Calculated properties

According to PBEsol, Hf2Ti3Ge4 (P21/c) has a N(E) within ~0.4 eV of E_F of 0.601 states/eV per atom, a G_VRH of 94.76 GPa, a Young's modulus (Voigt–Reuss–Hill average) of 234.2 GPa, an isotropic Poisson ratio (VRH) of 0.235, a longitudinal wave velocity of the polycrystalline aggregate of 5.551 km s⁻¹ and an aggregate shear-wave velocity V_S of 3.265 km s⁻¹.
At the HSE06 level, a neutral Zr vacancy in HfZrTa2Ge2 (I4mm) (30-atom cell, from the pure elements) (remark: doubtful: it includes the strain energy of another functional's geometry) shows an E_form of 4.95 eV.
At the PBEsol level, orthorhombic Hf₂ZrPt₃Al₃ (Amm2, orthorhombic) (remark: doubtful: the cells may differ in a second way, such as a distortion that only some of them made, so their differences needn't come from the stated change) shows a N(E) within ~0.4 eV of E_F of 0.578 states/eV per atom.
At the PBEsol level, a (100) slab of monoclinic Ga₂AlAs₃ (C2, monoclinic) (6.0 Å thick) shows a conduction band minimum below the vacuum level of 4.91 eV.
At the LDA level, a (010) slab of orthorhombic CdHg₄SeTe₄ (Imm2, orthorhombic) (4.6 Å thick) shows an ionisation energy of 5.31 eV.
At the PBEsol+DMFT level, tetragonal ZrMoO₄ (I4₁/amd, tetragonal) shows a max. long-lived d moment (PM state) of 1.883 Bohr magnetons and a largest instantaneous d-shell magnetic moment of 2.205 Bohr magnetons.
According to HSE06, rhombohedral InAsSnS (R3m, rhombohedral) has a calculated energy band gap of 0.00 eV.
At the r²SCAN level, monoclinic Al₂GaPN₂ (C2, monoclinic) shows a V/N of 11.4 Å³ per atom.
At the r²SCAN+D3(BJ) level, cubic yttrium oxide (Ia3̄, cubic) shows a formation enthalpy of -3.94 eV per atom. In the lab, it shows a formation enthalpy of -3.949 eV/atom (cubic, 298 K).
According to r²SCAN, a gallium substitutional on chromium in AlB2-type chromium diboride (P6/mmm, hexagonal) (1 of 8 replaced) has a lattice constant a of 2.981 Å, a unit-cell edge length c of 3.119 Å, an average of the 12 shortest interatomic distances from the doping site of 2.350 Å and a relative change in mean atomic volume of 2.169 %.
At the HISS level, the (010) surface of Al5As3Sb2 (Imm2) (10.4 Å film) shows a conduction band minimum below the vacuum level of 4.40 eV.
According to LDA, orthorhombic NaAgTe₂O₇ (Imma, orthorhombic) has a N(E) within ~0.4 eV of E_F of 0.222 states/eV per atom.
According to HISS, InSiTe3 (C2/m) has a calculated minimum direct energy gap of 1.420 eV.
At the HSE06 level, orthorhombic dimolybdenum carbide (Pnnm, orthorhombic) shows a calculated energy band gap of 0.00 eV. As measured, MoC0.5 (alloy, β, hexagonal, P63/mmc) has a band gap of 0 eV (a metal, no gap).
At the HISS level, the (11-20) surface of BaMg2Zn2Ge2 (R-3m) (11.2 Å film) shows a calculated energy band gap of 0.00 eV.
According to r²SCAN+SOC, a neutral Te vacancy (site 1 of 5) in Cd4Hg2SeTe5 (P3m1) (36-atom cell, from the pure elements) (remark: doubtful: it includes the strain energy of another functional's geometry) has an E_form of 1.49 eV.
According to MACE-MPA-0 (machine-learned potential), Ta7Cr6 (R-3m) has a G_VRH of 57.70 GPa, a Young's modulus (Voigt–Reuss–Hill average) of 158.9 GPa, an elastic constant C11 of 309.9 GPa, an elastic constant C12 of 180.3 GPa, an elastic constant C13 of 173.4 GPa and an elastic constant C33 of 274.6 GPa.
At the HISS level, hexagonal Ti₄AuGaC₂ (P6̄m2, hexagonal) shows a N(E) within ~0.4 eV of E_F of 0.391 states/eV per atom.
According to r²SCAN, a neutral native arsenic interstitial in monoclinic In₂Ga₄As₅Sb (C2, monoclinic) (calculated in a cell of 24 atoms) has a maximum atomic displacement in the host lattice of 1.129 Å.
At the PET-MAD-S 1.6 (machine-learned potential) level, a zirconium substitutional on yttrium (next to 4 P) in monoclinic Y₄AsP₂ (P2₁/m, monoclinic) (1 of 16 replaced) shows a substitution energy of 0.95 eV.
At the r²SCAN level, rhombohedral sodium niobate (R3c, rhombohedral) shows a lattice constant a of 5.489 Å and a unit-cell edge length c of 13.76 Å. Experimentally, it has a = 5.486, c = 13.73 Å (84 K, diffraction).
At the HSE06 level, Ca6Pd5Ag (Cmmm) (remark: doubtful: it includes the strain energy of another functional's geometry) shows a formation enthalpy of -0.67 eV per atom.
At the HSE06 level, a (110) film of ZrPtZnIn (about 9 Å thick, with Al for the outermost In) shows a conduction band minimum below the vacuum level of 4.33 eV.
According to r²SCAN+rVV10, the (100) surface of Ni7Ge2Si (I4/mmm) (3.6 Å film) has a N(E) within ~0.2 eV of E_F of 0.931 states/eV per atom.
According to vdW-DF2, monoclinic Y₄PtSe₂S (P2/m, monoclinic) has a N(E) within ~0.4 eV of E_F of 0.595 states/eV per atom.
At the r²SCAN level, a (010) slab of monoclinic Rb₂SrSn₂Se₄ (C2/m, monoclinic) (6.3 Å thick) shows an ionisation energy of 4.54 eV.
At the DD-r²SCANH level, rhombohedral TlSnBr₃ (R3c, rhombohedral) shows a calculated maximum gap around the Fermi energy of 2.331 eV and a calculated energy separation between the highest filled and lowest empty states of 2.331 eV.
According to r²SCAN, a bromine substitutional on sulfur (5-fold site) in triclinic Sc₃S₄ (P1̄, triclinic) (1 of 16 replaced) has a N(E) within ~0.4 eV of E_F of 0.368 states/eV per atom.
According to HSE06, a (110) slab of tetragonal Ta₅W₄Pd (P4/mmm, tetragonal) (9.1 Å thick) has a WF of 4.80 eV.
According to HISS, monoclinic AgZnGaS₃ (Cm, monoclinic) has a calculated energy band gap of 2.40 eV.
At the PBEsol level, the (100) surface of HfGeO4 (P4/nbm) (5.1 Å film) shows a specific surface energy of 0.93 J/m².
According to AM05, tetragonal FeRh₅Ga₄ (P4/mmm, tetragonal) (remark: doubtful: it includes the strain energy of another functional's geometry) has a formation enthalpy of -0.57 eV per atom.